ordered Mg0.75Zn0.25O (space group Pm-3m, #221) | PBEsol | calculated density: 4.444 g/cm3 | average nearest-neighbor distance: 2.114 angstrom | lattice parameter a: 4.228 angstrom | average bond length from Mg to its 6 closest atoms: 2.114 angstrom | average bond length from Zn to its 6 closest atoms: 2.114 angstrom
antifluorite Li2S (space group Fm-3m, #225) | PBEsol | calculated density: 1.688 g/cm3 | average nearest-neighbor distance: 2.449 angstrom | lattice parameter a: 5.655 angstrom | mean distance between the sulfur site and the 8 closest atoms: 2.449 angstrom [measured: density = 1.66 g/cm³ (given as specific gravity), a = 5.708 Å (antifluorite)]
orthorhombic IrSi | PBEsol | calculated density: 13.09 g/cm3 | average nearest-neighbor distance: 2.409 angstrom | lattice parameter a: 5.539 angstrom | lattice parameter b: 3.211 angstrom | c: 6.286 angstrom | mean distance between the iridium site and the 10 closest atoms: 2.649 angstrom [measured: density = 13.1 g/cm³, a = 5.546 Å (powder, on the paper's own axes)]
ordered Ga0.5Al0.5N (space group P-4m2, #115) | PBEsol | calculated density: 4.743 g/cm3 | average nearest-neighbor distance: 1.914 angstrom | lattice parameter a: 3.141 angstrom | c: 8.851 angstrom | mean distance between the nitrogen site and the 4 closest atoms: 1.921 angstrom
ZnSe, ε_biax = +1.6% in the (001) plane | PBEsol | calculated density: 5.285 g/cm3 | average nearest-neighbor distance: 2.452 angstrom | shortest Se nearest-neighbour distance: 2.452 angstrom | longest Se–neighbour distance in the first coordination sphere: 2.452 angstrom | lattice strain Δd/d0 of the (001) planes: -1.937 % [measured: unstrained ZnSe (F-43m): density = 5.27 g/cm³ (300 K)]
Ta (space group Im-3m) | PBEsol | calculated density: 16.98 g/cm3 | average nearest-neighbor distance: 2.843 angstrom | lattice parameter a: 3.283 angstrom | mean distance between the tantalum site and the 8 closest atoms: 2.843 angstrom [measured: density = 16.6 g/cm³ (bulk), a = 3.31 Å (bcc)]
L12 Au3Ag (space group Pm-3m, #221) | PBEsol | calculated density: 17.21 g/cm3 | average nearest-neighbor distance: 2.878 angstrom | lattice parameter a: 4.070 angstrom | average bond length from Au to its 12 closest atoms: 2.878 angstrom | average bond length from Ag to its 12 closest atoms: 2.878 angstrom
zinc-blende Si0.5Ge0.5 (space group F-43m, #216), ε_biax = -1% in the (001) plane | PBEsol | calculated density: 3.988 g/cm3 | average nearest-neighbor distance: 2.388 angstrom | shortest Ge nearest-neighbour distance: 2.388 angstrom | longest Ge–neighbour distance in the first coordination sphere: 2.388 angstrom | lattice strain Δd/d0 of the (001) planes: 0.756 %
NbTaHfN3 (space group I4mm, #107) | r2SCAN | calculated density: 12.33 g/cm3 | average nearest-neighbor distance: 2.177 angstrom | lattice parameter a: 3.135 angstrom | c: 13.54 angstrom | mean distance between the tantalum site and the 6 closest atoms: 2.251 angstrom
LiPd2Si (space group Fm-3m) | PBEsol | calculated density: 8.117 g/cm3 | average nearest-neighbor distance: 2.544 angstrom | lattice parameter a: 5.876 angstrom | mean distance between the palladium site and the 8 closest atoms: 2.544 angstrom [measured: a = 5.906 Å (Heusler L21, 300 K, powder XRD)]
GaNaTe2 (space group I-42d, #122) | PBEsol | calculated density: 4.367 g/cm3 | average nearest-neighbor distance: 2.737 angstrom | lattice parameter a: 7.176 angstrom | c: 10.28 angstrom | mean distance between the sodium site and the 4 closest atoms: 3.107 angstrom
CdTe, ε_biax = +1% in the (001) plane | PBEsol | calculated density: 5.790 g/cm3 | average nearest-neighbor distance: 2.817 angstrom | shortest Te nearest-neighbour distance: 2.817 angstrom | longest Te–neighbour distance in the first coordination sphere: 2.817 angstrom | lattice strain Δd/d0 of the (001) planes: -1.363 % [measured: unstrained CdTe (cubic, F-43m): density = 5.86 g/cm³]